Computed values

Task: estimate the rigid-ion Morse (force field) result for rocksalt ZnO (ε_[110] = +2%, uniaxial) (remark: without LO-TO splitting).
Answer: highest-frequency Γ mode without LO–TO splitting 358 1/cm
Measurements on ZnO (P63mc) find a highest zone-centre phonon of 552 cm⁻¹ (the silent B1 mode, at 10 K, by inelastic neutron scattering, on a single crystal).

Q: What does HSEsol give for the sodium bismuth titanium oxide NaBiTi$_{2}$O$_{6}$ (space group No. 99)?
A: The calculated energy band gap is 3.68 eV.
As measured, Na0.5Bi0.5TiO3 (alloy, R3c) has an optical gap of 3.03 eV (ceramic, UV-visible).